Computed values

* Al2SnS [I-42d, tetragonal]: SevenNet-0 (machine-learned potential) B0 61 GPa
* VNO2F6 [Cmmm, orthorhombic], under 0.5 GPa: HSE06+D3 cell length a 6.923 Å, lattice parameter b 6.721 Å, c-axis lattice parameter 5.439 Å, ρ 2.768 g/cm3, average nearest-neighbor distance ⟨dNN⟩ 1.577 Å, smallest first-neighbour distance of nitrogen 1.121 Å
* lanthanum(III) hydride (LaH3) [P63/mmc, hexagonal]: revM06 computed minimum direct band gap 4.757 eV [measured: LaH3 (Fm-3m): optical gap = 1.87 eV]
* Ta3NbAl12 [Im-3m]: r²SCAN ΔHf -0.23 eV/atom
* AgRbSn2O3 [R-3m, rhombohedral]: MACE-MPA-0 (machine-learned potential) volume per atom 21.6 Å^3/atom
* TiNbGe2Si2 [F222]: PET-OMat-S (machine-learned potential) volume per atom 15.4 Å^3/atom
* MgPtGa [P-62m, hexagonal]: SCAN+rVV10 N(E) within ~0.2 eV of EF 0.352 states/eV per atom, energy difference ΔE with respect to the I4mm phase -128.2 meV atom⁻¹
* AgSbS16F6 [C2/c]: HSE06+D3(BJ) (remark: doubtful) hole effective mass (harmonic mean over directions) 2.850 m_e
* BaCdIn [C2/m]: PET-OMat-S (machine-learned potential) arithmetic mean of the Voigt and Reuss shear moduli 12.62 GPa, Young's modulus (Voigt–Reuss–Hill average) 32.81 GPa, Poisson's ratio (Voigt–Reuss–Hill average) 0.300, longitudinal wave speed cL in a polycrystal 2.705 km/s, speed of sound (shear waves, polycrystal) 1.446 km/s, Debye temperature from elastic constants 149.3 K
* TiAu2 [P6/mmm, hexagonal]: GGA-PBEsol elastic constant C13 70.58 GPa, elastic constant C33 350.2 GPa, elastic constant C44 22.82 GPa, Poisson's ratio (Voigt–Reuss–Hill average) 0.387, longitudinal wave speed cL in a polycrystal 3.978 km/s, speed of sound (shear waves, polycrystal) 1.710 km/s
* Ag2Zn3Al3 [R32]: OFR2 computed Eg 0.00 eV
* TaNb2MoS8 [P-6m2, hexagonal], [1-100] axis strained uniaxially by +3%: rev-vdW-DF2 N(E) within ~0.4 eV of EF 0.536 states/eV per atom, ΔE vs. the undeformed cell 8.470 meV atom⁻¹, axial stress under uniaxial loading (tensile positive) 4.776 GPa
* C14H10N4O4 [P-1]: HSE06+D3 volume per atom 10.5 Å^3/atom [measured: volume = 10.53 Å³/atom (298 K, diffraction)]
* SrRhO6Br [P312], on the lattice of SrRhO6I: CAM-B3LYP computed minimum direct band gap 5.812 eV
* YLuAl2O6 [P-3m1]: GGA-PBEsol volume per atom 11.5 Å^3/atom
* RaCaScPO6 [F-43m], on the lattice of RaCaScSbO6: HSE (remark: doubtful) hole effective mass (harmonic mean over directions) 1.526 m_e
* C3H5P3O8 [Cmc21, orthorhombic]: SevenNet-l3i5+D3(BJ) (machine-learned potential) lowest ω_opt(Γ) (< 0 if imaginary) 28.10 cm^-1
* Ti2Pt3 [Cmcm]: PET-OMat-S (machine-learned potential) arithmetic mean of the Voigt and Reuss shear moduli 51.98 GPa, Young's modulus (Voigt–Reuss–Hill average) 142.6 GPa, Poisson's ratio (Voigt–Reuss–Hill average) 0.371, longitudinal wave speed cL in a polycrystal 4.223 km/s, speed of sound (shear waves, polycrystal) 1.909 km/s, Debye temperature from elastic constants 255.1 K
* Sr2PdLiAs2 [Pmmn, orthorhombic]: GGA-PBEsol volume per atom 23.2 Å^3/atom
* tricopper germanide (Cu3Ge) [Pm-3m, cubic], strained +1.5% in shear between [001] and [110]: GGA-PBEsol N(E) within ~0.2 eV of EF 0.310 states/eV per atom, mean Fermi speed 9.808 10⁵ m/s, ΔE vs. the undeformed cell 0.637 meV atom⁻¹, shear stress component 1.077 GPa
* MgZnPb [P63/mmc, hexagonal]: LDA N(E) within ~0.2 eV of EF 0.375 states/eV per atom
* Mg2BiI [P4/mmm, tetragonal]: GGA-PBEsol elastic constant C44 19.70 GPa
* Sr3AsClBr2 [P4/mmm, tetragonal]: LAK volume per atom 34.6 Å^3/atom
* C11H7N [P21], at 1.5 GPa: rVV10 (remark: doubtful: the cell isn't fully relaxed) volume per atom 9.0 Å^3/atom [measured: C11H7N (P21) at ambient pressure: volume = 10.20 Å³/atom (100 K, diffraction)]